## Ca4Al6O13 (I-43m), Na substituting for Al, 1 in 12
DFT-HSE06 results
calculated max. energy gap near EF: 3.756 eV
calculated ε(lowest unoccupied) − ε(highest occupied): 1.184 eV
total magnetization of the cell: 2 μB
maximum local spin moment: 0.421 μB

## Al₃Ga₅P₅As₃ (No. 6)
CAM-B3LYP results
calculated max. energy gap near EF: 3.716 eV
calculated ε(lowest unoccupied) − ε(highest occupied): 3.716 eV

## Ge₆SnSe₈, ultrathin sheet
DFT (LDA) results
calculated max. energy gap near EF: 0.600 eV
calculated ε(lowest unoccupied) − ε(highest occupied): 0.600 eV

## ordered Hg₀.₅Zn₀.₅S (No. 26), aluminum atom occupying a zinc lattice site, 1/8 substitution
DFT (LDA) results
calculated max. energy gap near EF: 0.610 eV
calculated ε(lowest unoccupied) − ε(highest occupied): 0.000 eV

## Cs2K2OsO4 (C2/m)
DFT-PBEsol results
calculated max. energy gap near EF: 1.342 eV
calculated ε(lowest unoccupied) − ε(highest occupied): 0.362 eV

## Ruddlesden–Popper Ti₂Sr₃O₇ (No. 139), magnesium atom occupying a titanium lattice site, 1/8 substitution
optB88-vdW results
calculated max. energy gap near EF: 1.781 eV
calculated ε(lowest unoccupied) − ε(highest occupied): 0.000 eV
experiment: undoped Ti2Sr3O7 (I4/mmm): optical gap 3.22 eV (taken as an indirect gap, at an unstated temperature, by photocurrent spectroscopy)

## H₃GaNF₃ (No. 5), arsenic atom occupying a nitrogen lattice site, 1/6 substitution
DFT-HSE06 results
calculated max. energy gap near EF: 5.815 eV
calculated ε(lowest unoccupied) − ε(highest occupied): 5.815 eV

## CsFeMo2O8 (P-3), neutral Cu interstitial, 36-atom cell
DD-RSH-CAM results
remark: not the ground state
calculated max. energy gap near EF: 2.699 eV
calculated ε(lowest unoccupied) − ε(highest occupied): 2.631 eV
total magnetization of the cell: 14 μB
maximum local spin moment: 4.428 μB

## AlPtCoTi (No. 160), nickel atom occupying a platinum lattice site, 1/8 substitution
DFT-HSE06 results
calculated max. energy gap near EF: 0.382 eV
calculated ε(lowest unoccupied) − ε(highest occupied): 0.382 eV
total magnetization of the cell: 0.000 μB
maximum local spin moment: 1.872 μB

## SbAsO₃, neutral arsenic on the antimony site in a sheet, periodic cell with 30 atoms
MGGAC results
calculated max. energy gap near EF: 4.975 eV
calculated ε(lowest unoccupied) − ε(highest occupied): 4.975 eV

## hafnium germanate (No. 141), gallium atom occupying a germanium lattice site, 1/8 substitution
B3LYP results
calculated max. energy gap near EF: 5.272 eV
calculated ε(lowest unoccupied) − ε(highest occupied): 0.732 eV
total magnetization of the cell: 1 μB
maximum local spin moment: 0.199 μB

## In5Al3P2As6 (Cm), Te substituting for P (next to 2 Al and 2 In), 1 in 4
DFT-r2SCAN results
calculated max. energy gap near EF: 0.790 eV
calculated ε(lowest unoccupied) − ε(highest occupied): 0.000 eV